DFT results

DD-r²SCANH predicts that Ba3In2As3P (space group C2) has a calculated VBM–CBM gap of 1.74 eV. DFT-HSE06 predicts that Ga4C3 (space group R-3m) (-1.6% biaxial strain in the (0001) plane) has an a-axis lattice constant of 3.319 Å, a unit-cell parameter c of 26.47 Å, a crystal density of 6.214 g cm⁻³, a mean nearest-neighbor separation of 1.988 Å, a shortest Ga–X distance (X in the first shell) of 1.946 Å and a first-shell Ga bond distance (max.) of 2.175 Å. MACE-MPA-0 (machine-learned potential) gives LaYCu2O2Te2 (space group P4mm) a single-crystal elastic constant C44 of 17.61 GPa and a Poisson's ratio (Hill) of 0.338. DFT-PBEsol predicts that PtAg3Zn4 (space group P4/mmm) has a volume per atom of 14.9 A^3/atom. DFT-PBEsol predicts that SnMgSSe (space group P-4m2) has a minimum optical phonon frequency ω_min at the Γ point (imaginary modes negative) of -69.76 1/cm. DFT-PBEsol gives KAuICl (space group R3m) an a-axis lattice constant of 5.217 Å, a unit-cell parameter c of 22.63 Å, a crystal density of 3.720 g cm⁻³ and a mean nearest-neighbor separation of 2.555 Å. LAK predicts that GaInAsBi (space group P3m1) has a DOS within ~0.4 eV of E_F of 0.069 states/eV per atom. DFT-r2SCAN gives BaCa4Cd (space group P4/mmm) ((001)-plane biaxial strain: -3%) an a-axis lattice constant of 3.869 Å, a unit-cell parameter c of 16.24 Å, a crystal density of 2.800 g cm⁻³, a mean nearest-neighbor separation of 3.588 Å, a shortest Cd–X distance (X in the first shell) of 3.306 Å and a first-shell Cd bond distance (max.) of 3.306 Å. PET-OMat-S (machine-learned potential) predicts that MgPtPd2 (space group P4/mmm) (-2% biaxial strain in the (001) plane) has a total energy per atom referenced to zero strain of 3.940 meV atom⁻¹ and an average in-plane stress (σ_xx + σ_yy)/2 (tensile > 0) of -2.039 GPa. rSCAN gives L12 VIr3 (uniaxially strained by +3% along [001], zero transverse strain) a DOS within ~0.2 eV of E_F of 0.506 states/eV per atom and an average band velocity magnitude at E_F of 4.995 10⁵ m/s. PET-OMat-S (machine-learned potential) predicts that Mg2CoZn2Cu (space group C2/m) has an incompressibility of 86 GPa. DFT-HSE06 gives In5P2Sb3 (space group I-4m2) a calculated lowest direct band-gap energy E_dir of 0.336 eV. DFT-HSE06 predicts that TaPbSe2 (space group P-6m2) has a volume per atom of 24.4 A^3/atom. In the lab, it shows a volume of 23.96 Å³/atom (diffraction). DFT-r2SCAN gives Nb2W3Ta4 (space group P-3m1) a minimum optical phonon frequency ω_min at the Γ point (imaginary modes negative) of 92.41 1/cm. r²SCAN+D3(BJ) gives MgZr3 (space group I4/mmm) ((001)-plane biaxial strain: -0.75%) an average band velocity magnitude at E_F of 2.591 10⁵ m/s, a total energy per atom referenced to zero strain of 1.275 meV atom⁻¹ and an average in-plane stress (σ_xx + σ_yy)/2 (tensile > 0) of -1.176 GPa. DFT-HSE06 gives CuInSnTe3Se (space group P1) an E_form of -0.36 eV atom⁻¹. DFT-HSE06 gives Ti2WAl (space group P4/mmm) a DOS within ~0.4 eV of E_F of 0.421 states/eV per atom. SevenNet-0 (machine-learned potential) predicts that Zr2SiGeO8 (space group I-4m2) has a volume per atom of 11.8 A^3/atom. DFT-r2SCAN gives TaNO (space group C2/m) an E_form of -2.13 eV atom⁻¹. PET-OMAD-S (machine-learned potential) predicts that Al4P2AsSb (space group I-4) (remark: without LO-TO splitting) has a highest optical phonon frequency at Γ of 418 1/cm. PET-MAD-S 1.6 (machine-learned potential) predicts that La4Zr4BiPb3 (space group I4mm) has a volume per atom of 29.5 A^3/atom. SevenNet-l3i5 (machine-learned potential) gives CsRb2K2H5 (space group C2/m) a modulus of rigidity (Hill average) of 10.95 GPa, an isotropic Young's modulus in the Voigt–Reuss–Hill (VRH) scheme of 27.33 GPa, a Poisson's ratio (Hill) of 0.248, a longitudinal sound velocity v_l (polycrystalline) of 3.714 km/s, a transverse acoustic velocity v_T in polycrystalline form of 2.149 km/s and a θ_D from the mean sound velocity of 236.4 K. DFT-r2SCAN predicts that K2CdCl4 (space group C2/m) has an average electron effective mass of 0.46 m0. PBEsol+DMFT gives PdAu3 (space group Pmm2) a largest local d moment surviving at long times in the paramagnet of 0.012 Bohr magnetons, a max. instantaneous d moment of 0.610 Bohr magnetons and a QP mass enhancement of 1.016. DFT-PBEsol gives ScInAl2N4 (space group P2/m) ((001)-plane biaxial strain: -1%) a calculated VBM–CBM gap of 1.83 eV. DFT-r2SCAN predicts that TaNb3BC3 (space group Cm) has a calculated VBM–CBM gap of 0.00 eV. DFT-r2SCAN predicts that HfNbN2 (space group Pmmn) has an E_form of -1.52 eV atom⁻¹. TASK predicts that KNaYScTe4 (space group P2/m) (remark: doubtful) has an average electron effective mass of 0.81 m0. DFT-PBEsol predicts that LaPt4Zn (space group F-43m) (remark: without LO-TO splitting) has a highest optical phonon frequency at Γ of 242 1/cm. r²SCAN+SOC gives AuGaSnS4 (space group I-4) a volume per atom of 23.6 A^3/atom. DFT-r2SCAN predicts that Zr2PdAl3 (space group R-3m) has a crystal density of 5.904 g cm⁻³, a mean nearest-neighbor separation of 2.753 Å, an a-axis lattice constant of 5.345 Å, a unit-cell parameter c of 12.61 Å and an average Pd-site bond length (6 nearest neighbors) of 2.608 Å. DFT-PBEsol predicts that TaNbC2 (space group I4_1/amd) (remark: without LO-TO splitting) has a highest optical phonon frequency at Γ of 625 1/cm.